| crystal | symmetry | system | method | remark | result | experiment |
|---|---|---|---|---|---|---|
| molybdenum (Mo) | - | [111] axis strained by +3%, remaining dimensions unchanged | DFT-PBEsol | - | D(E) averaged from about 0.2 eV below to about 0.2 eV above E_F 0.625 states/eV per atom; average Fermi velocity 7.908 10⁵ m/s; directionally averaged bare plasma frequency 8.511 eV; Drude plasma frequency for light polarized in the basal plane 8.492 eV; c-axis Drude plasma frequency 8.548 eV; mean ρ_0 × λ over crystal directions 6.120 10⁻¹⁶ Ω m² | Mo (Im-3m): product of resistivity and mean free path 6.2 10⁻¹⁶ Ω m² (film, 295 K, by Fuchs' model, Fuchs-Sondheimer fit of resistivity against thickness); unstrained Mo (Im-3m): plasma energy 5.78 eV (from infrared Drude fit, optical) |
| D022 tantalum trialuminide | - | - | DFT-PBE | - | D(E) averaged from about 0.2 eV below to about 0.2 eV above E_F 0.163 states/eV per atom; average Fermi velocity 3.406 10⁵ m/s; directionally averaged bare plasma frequency 1.921 eV; Drude plasma frequency for light polarized in the basal plane 1.877 eV; c-axis Drude plasma frequency 2.007 eV; mean ρ_0 × λ over crystal directions 51.69 10⁻¹⁶ Ω m² | - |
| Ga2La | No. 191 | in the YGa2 lattice | DFT-PBEsol | - | D(E) averaged from about 0.2 eV below to about 0.2 eV above E_F 0.647 states/eV per atom; average Fermi velocity 4.191 10⁵ m/s; directionally averaged bare plasma frequency 4.210 eV; Drude plasma frequency for light polarized in the basal plane 4.572 eV; c-axis Drude plasma frequency 3.370 eV; mean ρ_0 × λ over crystal directions 14.14 10⁻¹⁶ Ω m² | - |
| Au2Ba | No. 191 | - | DFT-PBEsol | - | D(E) averaged from about 0.2 eV below to about 0.2 eV above E_F 0.338 states/eV per atom; average Fermi velocity 6.090 10⁵ m/s; directionally averaged bare plasma frequency 4.220 eV; Drude plasma frequency for light polarized in the basal plane 4.627 eV; c-axis Drude plasma frequency 3.257 eV; mean ρ_0 × λ over crystal directions 22.66 10⁻¹⁶ Ω m² | - |
| germanium (Ge) | - | - | DFT (LDA) | doubtful | D(E) averaged from about 0.2 eV below to about 0.2 eV above E_F 0.024 states/eV per atom | - |
| AuCu3-type Pt3Y | - | - | DFT-r2SCAN | - | D(E) averaged from about 0.2 eV below to about 0.2 eV above E_F 0.638 states/eV per atom; average Fermi velocity 4.334 10⁵ m/s; directionally averaged bare plasma frequency 5.006 eV; mean ρ_0 × λ over crystal directions 10.96 10⁻¹⁶ Ω m² | - |
| Ga2PdLi | No. 225 | in the LiPdAl2 lattice | revTPSS | - | D(E) averaged from about 0.2 eV below to about 0.2 eV above E_F 0.209 states/eV per atom; average Fermi velocity 11.10 10⁵ m/s | - |
| Y2Ni3S2 | No. 166 | - | DFT-PBE | doubtful | D(E) averaged from about 0.2 eV below to about 0.2 eV above E_F 0.376 states/eV per atom | - |
| distrontium nitride (Sr2N) | No. 166 | in the Ca2N lattice | WC | - | D(E) averaged from about 0.2 eV below to about 0.2 eV above E_F 0.318 states/eV per atom; average Fermi velocity 4.620 10⁵ m/s; directionally averaged bare plasma frequency 2.796 eV; Drude plasma frequency for light polarized in the basal plane 3.250 eV; c-axis Drude plasma frequency 1.524 eV; mean ρ_0 × λ over crystal directions 30.35 10⁻¹⁶ Ω m² | - |
| InTe | Fm-3m | at 6 GPa | DFT-PBEsol | - | D(E) averaged from about 0.2 eV below to about 0.2 eV above E_F 0.402 states/eV per atom; average Fermi velocity 11.34 10⁵ m/s; directionally averaged bare plasma frequency 7.514 eV; mean ρ_0 × λ over crystal directions 10.88 10⁻¹⁶ Ω m² | - |
| delta-titanium(II) hydride | - | external pressure of 3 GPa | DFT-PBE | - | D(E) averaged from about 0.2 eV below to about 0.2 eV above E_F 0.573 states/eV per atom; average Fermi velocity 1.920 10⁵ m/s | - |
| Ga3Pt2 | No. 164 | (0001) plane strained biaxially by +1.5%, remaining dimensions unchanged | DFT-PBEsol | - | D(E) averaged from about 0.2 eV below to about 0.2 eV above E_F 0.228 states/eV per atom; directionally averaged bare plasma frequency 5.053 eV; Drude plasma frequency for light polarized in the basal plane 5.465 eV; c-axis Drude plasma frequency 4.110 eV; mean ρ_0 × λ over crystal directions 17.31 10⁻¹⁶ Ω m²; product of resistivity and electron mean free path in the ab plane 15.28 10⁻¹⁶ Ω m² | - |
| rock-salt scandium monosulphide | No. 225 | external pressure of 5 GPa | DFT-PBE | - | D(E) averaged from about 0.2 eV below to about 0.2 eV above E_F 0.479 states/eV per atom; average Fermi velocity 7.793 10⁵ m/s | - |
| hcp Li | P63/mmc | +1.5% uniaxial strain along [0001] | DFT-r2SCAN | - | D(E) averaged from about 0.2 eV below to about 0.2 eV above E_F 0.454 states/eV per atom; average Fermi velocity 8.526 10⁵ m/s; directionally averaged bare plasma frequency 6.770 eV; Drude plasma frequency for light polarized in the basal plane 6.816 eV; c-axis Drude plasma frequency 6.677 eV; mean ρ_0 × λ over crystal directions 9.836 10⁻¹⁶ Ω m² | unstrained Li (Im-3m): plasma energy 6.4 eV (by fitting optical data), plasma energy 6.4 eV (Drude fit to optical data) |
| PdTiSi | No. 129 | - | DFT-PBEsol | - | D(E) averaged from about 0.2 eV below to about 0.2 eV above E_F 0.727 states/eV per atom; directionally averaged bare plasma frequency 5.075 eV; Drude plasma frequency for light polarized in the basal plane 5.848 eV; c-axis Drude plasma frequency 2.980 eV; mean ρ_0 × λ over crystal directions 9.379 10⁻¹⁶ Ω m²; product of resistivity and electron mean free path in the ab plane 7.288 10⁻¹⁶ Ω m² | - |
| D022 vanadium trialuminide | - | - | DFT-r2SCAN | doubtful | D(E) averaged from about 0.2 eV below to about 0.2 eV above E_F 0.157 states/eV per atom | - |
| cubic columbium carbide | - | -0.8% (111) biaxial strain | AM05 | - | D(E) averaged from about 0.2 eV below to about 0.2 eV above E_F 0.361 states/eV per atom; average Fermi velocity 8.125 10⁵ m/s; directionally averaged bare plasma frequency 7.539 eV; Drude plasma frequency for light polarized in the basal plane 7.578 eV; c-axis Drude plasma frequency 7.462 eV; mean ρ_0 × λ over crystal directions 7.115 10⁻¹⁶ Ω m² | - |
| nickel monoaluminide (NiAl) | No. 166 | in the AgAl lattice | DFT-PBEsol | - | D(E) averaged from about 0.2 eV below to about 0.2 eV above E_F 0.895 states/eV per atom | - |
| ScPd3 | Pm-3m | on the lattice of YPd3 | DFT-PBEsol | - | D(E) averaged from about 0.2 eV below to about 0.2 eV above E_F 0.755 states/eV per atom; average Fermi velocity 3.409 10⁵ m/s; G_VRH 51.69 GPa; Young's modulus E in the Hill approximation 133.7 GPa; elastic stiffness constant C11 154.0 GPa; elastic stiffness constant C12 84.80 GPa | - |
| CaCuO2 | P4/mmm | +2% biaxial strain in the (100) plane, other dimensions held | PBE+D3(BJ) | - | D(E) averaged from about 0.2 eV below to about 0.2 eV above E_F 0.184 states/eV per atom; average Fermi velocity 6.493 10⁵ m/s; energy relative to the unstrained structure 6.310 meV/atom | - |
| AlB2-type YB2 | P6/mmm | +1.5% biaxial strain in the (10-10) plane | DFT-PBE | - | D(E) averaged from about 0.2 eV below to about 0.2 eV above E_F 0.330 states/eV per atom; average Fermi velocity 5.998 10⁵ m/s | - |
| hexagonal close-packed zinc metal | - | +1.5% (11-20) biaxial strain | PW91 | - | D(E) averaged from about 0.2 eV below to about 0.2 eV above E_F 0.199 states/eV per atom; average Fermi velocity 14.32 10⁵ m/s; directionally averaged bare plasma frequency 9.206 eV; mean ρ_0 × λ over crystal directions 9.117 10⁻¹⁶ Ω m² | unstrained Zn (P63/mmc): plasma energy 10 eV |
| Ti2CN | No. 160 | in the Hf2CN lattice | DFT-r2SCAN | - | D(E) averaged from about 0.2 eV below to about 0.2 eV above E_F 0.497 states/eV per atom; average Fermi velocity 3.476 10⁵ m/s; directionally averaged bare plasma frequency 3.655 eV; Drude plasma frequency for light polarized in the basal plane 3.618 eV; c-axis Drude plasma frequency 3.728 eV; mean ρ_0 × λ over crystal directions 14.65 10⁻¹⁶ Ω m² | - |
| Mo2NbTa | No. 123 | - | rev-vdW-DF2 | - | D(E) averaged from about 0.2 eV below to about 0.2 eV above E_F 0.618 states/eV per atom; average Fermi velocity 6.904 10⁵ m/s | - |
| epsilon-dititanium nitride | No. 136 | [110] axis strained by +2.4%, remaining dimensions unchanged | DFT (LDA) | - | D(E) averaged from about 0.2 eV below to about 0.2 eV above E_F 0.486 states/eV per atom; energy relative to the unstrained structure 8.547 meV/atom; uniaxial tensile stress (negative in compression) 9.911 GPa | - |
| RhRu | P3m1 | - | DFT-r2SCAN | - | D(E) averaged from about 0.2 eV below to about 0.2 eV above E_F 1.034 states/eV per atom; average Fermi velocity 4.837 10⁵ m/s; directionally averaged bare plasma frequency 7.798 eV; Drude plasma frequency for light polarized in the basal plane 8.444 eV; c-axis Drude plasma frequency 6.311 eV; mean ρ_0 × λ over crystal directions 4.998 10⁻¹⁶ Ω m² | - |
| AlB2-type MgB2 | P6/mmm | - | DFT (LDA) | - | D(E) averaged from about 0.2 eV below to about 0.2 eV above E_F 0.235 states/eV per atom; average Fermi velocity 8.356 10⁵ m/s | - |
| γ′-Co3Ta | - | uniaxial strain ε = +1% along [001] | DFT-PBEsol | - | D(E) averaged from about 0.2 eV below to about 0.2 eV above E_F 0.979 states/eV per atom; average Fermi velocity 2.539 10⁵ m/s; directionally averaged bare plasma frequency 4.398 eV; Drude plasma frequency for light polarized in the basal plane 4.387 eV; c-axis Drude plasma frequency 4.418 eV; mean ρ_0 × λ over crystal directions 9.451 10⁻¹⁶ Ω m² | - |
| Co6WTa | No. 187 | - | DFT-PBEsol | - | D(E) averaged from about 0.2 eV below to about 0.2 eV above E_F 0.950 states/eV per atom; G_VRH 149.3 GPa; Young's modulus E in the Hill approximation 383.3 GPa; elastic stiffness constant C11 503.8 GPa; elastic stiffness constant C12 204.1 GPa; elastic stiffness constant C13 171.0 GPa | - |
| β1-NiZn | P4/mmm | - | AM05 | - | D(E) averaged from about 0.2 eV below to about 0.2 eV above E_F 0.297 states/eV per atom; average Fermi velocity 7.266 10⁵ m/s; directionally averaged bare plasma frequency 6.377 eV; Drude plasma frequency for light polarized in the basal plane 5.463 eV; c-axis Drude plasma frequency 7.894 eV; mean ρ_0 × λ over crystal directions 9.740 10⁻¹⁶ Ω m² | - |
| TaTiC2 | No. 123 | - | DFT (LDA) | - | D(E) averaged from about 0.2 eV below to about 0.2 eV above E_F 0.297 states/eV per atom; average Fermi velocity 6.905 10⁵ m/s; directionally averaged bare plasma frequency 6.192 eV; Drude plasma frequency for light polarized in the basal plane 6.184 eV; c-axis Drude plasma frequency 6.206 eV; mean ρ_0 × λ over crystal directions 9.402 10⁻¹⁶ Ω m² | - |
| copper (Cu) | - | external pressure of 4 GPa | DFT-r2SCAN | - | D(E) averaged from about 0.2 eV below to about 0.2 eV above E_F 0.281 states/eV per atom; average Fermi velocity 11.48 10⁵ m/s; directionally averaged bare plasma frequency 9.360 eV; mean ρ_0 × λ over crystal directions 6.477 10⁻¹⁶ Ω m² | Cu (Fm-3m) at ambient pressure: plasma energy 9.3 eV (bulk) |